Formula & Symmetry & Case & Theory & Calculated min. direct gap [eV] & measured \\
\hline
cubic TlAlO₂ & Fd-3m & - & vdW-DF-cx & 2.360 & - \\
tetragonal NaMgSb & P4/nmm & (001) in-plane biaxial strain of -3.6% & MS2 & 1.345 & - \\
orthorhombic HfZrSi₂O₈ & C222 & lattice parameters set to HfZrTi₂O₈ values & HSE06 & 5.213 & - \\
trigonal Cd₃S₂Se & P3m1 & P = 3 GPa & PBE & 0.818 & - \\
Ga2O3 & R-3 & +1.2% uniaxial strain along [0001] & PBE & 2.846 & unstrained Ga2O3 (β, monoclinic, C2/m): smallest direct gap = 4.76 eV \\
orthorhombic HfTi₃O₈ & Cmmm & -1.5% [010] uniaxial strain & HSEsol & 3.586 & - \\
hafnon (HfSiO₄) & - & [100]–[001] shear strain: +1.12% & r²SCAN & 6.363 & - \\
rhombohedral MgZnHf₂O₆ & R3 & - & HSE06@PBE & 6.436 & - \\
trigonal Sn₄SiSe₁₀ & P-3m1 & - & r²SCAN+rVV10 & 0.975 & - \\
orthorhombic Cd₃SSeTe & Imm2 & lattice parameters set to Hg₃SSeTe values & TPSS & 0.658 & - \\
GeSi3 & P3m1 & +3% biaxial strain in the (0001) plane, other dimensions held & GW (G₀W₀@PBE) & 0.699 & - \\
monoclinic Sn₄S₅Se₃ & Cm & (001) in-plane biaxial strain of -1.5% & PBEsol & 0.419 & unstrained SnS1.25Se0.75 (alloy, P-3m1): optical gap = 1.71 eV (300 K, piezoreflectance) \\
ScAlN2 & P3m1 & on the lattice of ScGaN2 & HSE06 & 4.503 & - \\
tetragonal ScInN₂ & P4/mmm & -1.5% [100] uniaxial strain & HSE06 & 2.085 & - \\
B3 ZnO & - & -1.5% [111] uniaxial strain & GW (G₀W₀@LDA) & 2.150 & unstrained ZnO (zinc blende, F-43m): band gap = 3.27 eV \\
cubic Mg₃CdO₄ & Pm-3m & P = 6 GPa & revPBE & 3.499 & - \\
orthorhombic In₂GaAlN₄ & Pmm2 & - & HSE06 & 1.464 & - \\
tetragonal Ag₂AlInTe₄ & I-4 & (001) in-plane biaxial strain of -1.6% & r²SCAN & 1.101 & - \\
orthorhombic LiGaAsCl & I2₁2₁2₁ & - & HSE06 & 1.907 & - \\
příbramite (CuSbSe₂) & - & (010) in-plane biaxial strain of +2.4%, no out-of-plane cell relaxation & PBEsol0 & 1.804 & - \\
tetragonal Sr₄Bi₂O & I4/mmm & - & HSE06@PBE & 1.706 & - \\
monoclinic Na₃ScCl₆ & P2₁/c & - & HSE06 & 5.684 & - \\
ilmenite-type MgSiO₃ & - & - & PBEsol & 5.853 & MgSiO3 (enstatite, Pbca): band gap = 8.8 eV (300 K, normal-incidence specular reflectance) \\
tetragonal YSc₂GaN₄ & P4/mmm & lattice parameters set to YSc₂InN₄ values & LDA & 0.155 & - \\